formula	space group	theory	mean atomic volume [Å³/atom]	observed
Pd2AuZn6	P-62m	r²SCAN	14.7	-
CsRbLi2Zn2O4	C222	r²SCAN	14.6	-
CaCrF6	R-3, No. 148	SevenNet-0 (machine-learned potential)	17.3	volume = 14.54 Å³/atom (diffraction)
NaLiAu2Pb2Te4	P2, No. 3	optB88-vdW	31.8	-